Computed values

## orthorhombic cobalt arsenic sulfide [Pmn21]
revTPSS results
calculated band gap: 0.00 eV
experiment: CoAsS (cobaltite, Pca21): band gap 0.5 eV

## fcc Ar [Fm-3m]
vdW-DF3-opt2 results
calculated smallest direct gap: 8.397 eV
experiment: band gap 14.2 eV (fcc)

## CrZn12 [Im-3], on the lattice of CrAl12
PBEsol results
density of states within about 0.4 eV of the Fermi level: 0.416 states/eV per atom
spin polarisation near the Fermi level: 2.10 %
largest spin moment on one atom: 2.894 μB

## O3-cobalt(IV) oxide
HSE06+D3(BJ) results
net magnetic moment: 0.33 μB/atom

## tetragonal Al5MoRh4 [P4/mmm], constrained to the Ti5MoRh4 lattice
LDA results
net magnetic moment: 0.00 μB/atom

## tetragonal HfTi4MoSi4 [P4/m]
BEEF-vdW results
formation energy: -0.72 eV/atom

## ferruccite (NaBF4) [Cmcm], +2.4% uniaxial strain along [001]
PBEsol results
lattice constant a: 6.829 Å
lattice constant b: 6.127 Å
lattice constant c: 6.999 Å
density: 2.490 g/cm³
mean distance to the nearest neighbour: 1.572 Å
shortest distance from Na to its first shell of neighbours: 2.378 Å
experiment: NaBF4 (Cmcm): a = 6.842, b = 6.272, c = 6.795 Å (293 K, synchrotron powder XRD, on the paper's own axes); unstrained NaBF4 (ferruccite, Cmcm): density 2.5 g/cm³

## cubic TbPtSb [F-43m]
LDA (VWN) results
density of states within about 0.2 eV of the Fermi level: 3.662 states/eV per atom
mean Fermi velocity: 0.265 10⁵ m/s
spin polarisation near the Fermi level: -98.64 %
largest spin moment on one atom: 5.904 μB

## monoclinic C4Te6 [P21/c], pressurized to 2 GPa
HSE06+D3(BJ) results
calculated smallest direct gap: 0.591 eV

## Ir3Zn4 [R-3m]
SevenNet-l3i5 (machine-learned potential) results
formation energy: -0.11 eV/atom

## VAu [P21/m]
WC results
remark: doubtful: the k-mesh, or the interpolation on it, may be too coarse
density of states within about 0.2 eV of the Fermi level: 0.778 states/eV per atom

## tetragonal AuGaSe2 [P42/m]
r2SCAN results
onset of strong absorption (10 per μm): 3.216 eV
reflectance at 589 nm: 19.46 %
refractive index at 589 nm: 2.579
extinction coefficient at 589 nm: 0.000
refractive index at 193 nm: 2.270
extinction coefficient at 193 nm: 2.053

## cubic LiVRuSi [F-43m]
r²SCAN0 results
calculated band gap: 1.87 eV

## orthorhombic NiAuIn [Imma], ε_[010] = -0.8%, uniaxial
SevenNet-0 (machine-learned potential) results
remark: doubtful: it relaxed to a cell whose proportions differ from the given one's by over 8%
energy relative to the unstrained cell: 0.219 meV/atom
uniaxial stress, positive in tension: -0.483 GPa

## orthorhombic C18Br6 [Fdd2], pressurized to 1.5 GPa
r²SCAN+D3(BJ) results
lowest optical phonon at the zone centre (negative if imaginary): 19.48 cm⁻¹

## CdZn3O4 [P-4m2]
HSE06 results
calculated band gap: 1.81 eV
experiment: CdZn3O4 (alloy, P63mc): band gap 2.46 eV (film, near-band-edge luminescence)